Simulation summary

With DFT (LDA), we obtain for TaAs (space group I41md, tetragonal) (biaxially strained by -2.25% in the (001) plane) a lattice constant a of 3.332 Å, a lattice constant c of 11.83 Å, a density of 12.94 g/cm³, a mean distance to the nearest neighbour of 2.560 Å, a shortest distance from Ta to its first shell of neighbours of 2.560 Å and a longest distance from Ta to its first shell of neighbours of 2.569 Å. When unstrained TaAs (body-centred tetragonal NbAs type, I41md) is measured, a = 3.435, c = 11.641 Å (literature crystal structure determination).

Calculations on Hg2Ag3Zr3 (space group Pmm2, orthorhombic) (under 4 GPa) with DFT-PBEsol yield a lattice constant a of 4.910 Å, a lattice constant b of 5.819 Å, a lattice constant c of 5.262 Å, a density of 11.03 g/cm³, a mean distance to the nearest neighbour of 2.879 Å and a shortest distance from Ag to its first shell of neighbours of 2.828 Å.

Calculations on FeScGe (space group P-62m, hexagonal) (uniaxially strained by -0.8% along [0001]) with DFT-PBE yield a lattice constant a of 6.497 Å, a lattice constant c of 3.934 Å, a density of 6.007 g/cm³, a mean distance to the nearest neighbour of 2.580 Å, a shortest distance from Fe to its first shell of neighbours of 2.464 Å and a longest distance from Fe to its first shell of neighbours of 2.575 Å. When unstrained FeScGe (hexagonal Fe2P-type, P-62m) is measured, a = 6.541, c = 3.89 Å (single crystal, powder X-ray diffraction).

With DFT-PBE, we obtain for SnSi5C6 (space group P3m1, trigonal) a lattice constant a of 3.176 Å, a lattice constant c of 15.68 Å, a density of 4.015 g/cm³, a mean distance to the nearest neighbour of 1.907 Å, a shortest distance from C to its first shell of neighbours of 1.856 Å and a longest distance from C to its first shell of neighbours of 2.061 Å.

Calculations on ordered Zr0.5Ti0.5O2 (space group Pc, monoclinic) (biaxially strained by -1.2% in the (010) plane) with DFT (LDA) yield a lattice constant a of 4.853 Å, a lattice constant b of 4.980 Å, a lattice constant c of 5.229 Å, a density of 5.371 g/cm³, a mean distance to the nearest neighbour of 1.894 Å and a shortest distance from Zr to its first shell of neighbours of 2.038 Å. Experiment gives unstrained Zr0.5Ti0.5O2 (orthorhombic, Pbcn) a density of 5.15 g/cm³ (theoretical density from unit cell).

With DFT-PBE, we obtain for Ti7NbC4 (space group R3m) a lattice constant a of 6.128 Å, a lattice constant c of 14.95 Å, a density of 4.877 g/cm³ and a mean distance to the nearest neighbour of 2.109 Å.

Calculations on SnF4 (space group I4/mmm, tetragonal) with PBE+D3(BJ) yield a lattice constant a of 4.141 Å, a lattice constant c of 8.052 Å, a density of 4.684 g/cm³ and a mean distance to the nearest neighbour of 1.974 Å. Experimentally, SnF4 (I4/mmm) has a = 4.048, c = 7.93 Å (SnF4 type) and a density of 4.78 g/cm³ (tetragonal, 298 K).

With DFT-PBE, we obtain for CoIrRuTa (space group Pmmm, orthorhombic) (uniaxially strained by +3.6% along [010]) a lattice constant a of 3.739 Å, a lattice constant b of 3.958 Å, a lattice constant c of 3.850 Å, a density of 15.54 g/cm³, a mean distance to the nearest neighbour of 2.683 Å and a shortest distance from Co to its first shell of neighbours of 2.683 Å.

With PBE+U, we obtain for GdRe6Sn6 (space group P6/mmm) a lattice constant a of 5.539 Å and a lattice constant c of 9.400 Å.

With DFT-PBEsol, we obtain for NbCrC (space group P3m1) a lattice constant a of 2.987 Å, a lattice constant c of 4.533 Å, a density of 7.441 g/cm³ and a mean distance to the nearest neighbour of 2.032 Å.

With DFT-PBEsol, we obtain for Nb4MnS8 (space group P63/mmc) (remark: not the ground state) a lattice constant a of 6.600 Å, a lattice constant c of 11.79 Å, a density of 5.102 g/cm³ and a mean distance to the nearest neighbour of 2.404 Å. As measured, it has a = 6.656, c = 12.459 Å (diffraction). As measured, Mn0.25NbS2 (alloy, hexagonal, P63/mmc) has a density of 4.65 g/cm³.

Calculations on ordered TaW0.5Mo0.5P2 (space group P3m1, trigonal) with DFT-PBEsol yield a lattice constant a of 3.246 Å, a lattice constant c of 13.00 Å, a density of 10.71 g/cm³ and a mean distance to the nearest neighbour of 2.473 Å.

Calculations on InAgPt6 (space group P4/mmm, tetragonal) (biaxially strained by +1% in the (110) plane) with DFT-r2SCAN yield a lattice constant a of 4.006 Å, a lattice constant c of 8.030 Å, a density of 17.96 g/cm³, a mean distance to the nearest neighbour of 2.803 Å, a shortest distance from Ag to its first shell of neighbours of 2.803 Å and a longest distance from Ag to its first shell of neighbours of 2.862 Å.

Calculations on ScBi2TiO6 (space group R3) (-4.5% biaxial strain in the (0001) plane) with DFT-PBE yield a lattice constant a of 5.545 Å, a lattice constant c of 14.80 Å, a density of 7.670 g/cm³, a mean distance to the nearest neighbour of 2.084 Å, a shortest distance from Bi to its first shell of neighbours of 2.379 Å and a longest distance from Bi to its first shell of neighbours of 2.513 Å.

With PBE+D3(BJ), we obtain for WMoSSe3 (space group Pmn21) (+1% biaxial strain in the (010) plane) a lattice constant a of 3.277 Å, a lattice constant b of 12.57 Å, a lattice constant c of 5.671 Å, a density of 7.799 g/cm³, a mean distance to the nearest neighbour of 2.494 Å and a shortest distance from W to its first shell of neighbours of 2.531 Å.

With DFT-PBEsol, we obtain for CaAl2Si2-type Cd2BaAs2 (space group P-3m1, trigonal) a lattice constant a of 4.512 Å, a lattice constant c of 7.640 Å, a density of 6.313 g/cm³ and a mean distance to the nearest neighbour of 2.843 Å. Experimentally, Cd2BaAs2 (P-3m1) has a = 4.513, c = 7.674 Å.